tetragonal SrNb$_{7}$O$_{9}$ (P4/mmm, no. 123) was studied in linear response in r2SCAN, where its EPC constant λ calculated with r2SCAN equals 0.34. Ti2AsTe2 (R-3m) was studied in r2SCAN, where its shear modulus μ equals 20 GPa and its modulus of elasticity equals 51 GPa. Within r2SCAN, monoclinic Sb$_{3}$O$_{4}$F (P2/c, no. 13) is found to have an average volume per atom of 16.5 Å^3/atom. triclinic ScMoO$_{4}$ (P-1, no. 2) was studied in r2SCAN with independent particles and HSE06's gap, where its polarization-dependent absorption edge shift equals 0.19 eV, its high-frequency dielectric constant ε$_{∞}$ in the independent-particle approximation equals 6.61, its maximum theoretical power conversion efficiency (PCE) of a solar absorber layer 500 nm thick equals 24.2 % and its α at λ = 589 nm equals 5.30 per μm. Within r2SCAN, orthorhombic K$_{2}$S$_{3}$ (Cmc2$_{1}$, no. 36) is found to have a shear modulus μ of 11 GPa and a modulus of elasticity of 27 GPa. monoclinic In$_{5}$As$_{3}$S$_{3}$ (Cm, no. 8) was studied in r2SCAN, where its theoretical density equals 4.81 g/cm^3, its energy relative to competing phases equals 29 meV per atom and its crystal binding energy relative to isolated atoms equals 3.20 eV atom⁻¹. Within PBEsol, rhombohedral Hf$_{3}$TiN$_{4}$ (R-3m, no. 166) is found to have a theoretical density of 12.17 g/cm^3, an energy relative to competing phases of 33 meV per atom and an electronic DOS g(E$_{F}$) of 0.32 per eV per atom. In3Se2 (R-3m) was studied in r2SCAN+rVV10, where its average volume per atom equals 27.3 Å^3/atom. Experimentally, V6O13 (C2/m) has a volume of 11.49 Å³/atom (diffraction). Within r2SCAN, monoclinic V$_{6}$O$_{13}$ (C2/m, no. 12) is found to have an average volume per atom of 11.4 Å^3/atom. Experiment gives ThSiO4 (I41/amd) a volume of 13.39 Å³/atom (diffraction). Within HSE06, thorite (ThSiO$_{4}$) is found to have an average volume per atom of 13.4 Å^3/atom. Within r2SCAN+rVV10, harmonic, Ag2CuSbTe4 (I-42m) (element: Te) is found to have a single-axis r.m.s. atomic displacement √⟨u²⟩ of Te at T = 298 K (r2SCAN meta-GGA) of 0.145 Å. monoclinic Al$_{8}$SiO$_{14}$ (Cm, no. 8) (temperature: 300) was studied in r2SCAN, where its r2SCAN-BTE phonon thermal conductivity at 300 K, maximised over all directions equals 30.46 W/m·K, its mean κ$_{lat}$ at 300 K with no phonon–isotope scattering (r2SCAN phonon BTE) equals 16.84 W/m·K, its four-phonon scattering fraction for heat-carrying modes at 300 K from the Boltzmann transport equation with r2SCAN equals 5.0 %, its phonon mean-free-path at a normalised accumulated thermal conductivity of 0.5 at 300 K (Peierls–Boltzmann equation, r²SCAN) equals 33.6 nm, its BTE-calculated LTC along the a axis at 300 K using r2SCAN equals 9.61 W/m·K and its phonon thermal conductivity along b at 300 K from r²SCAN Boltzmann transport calculations equals 30.46 W/m·K.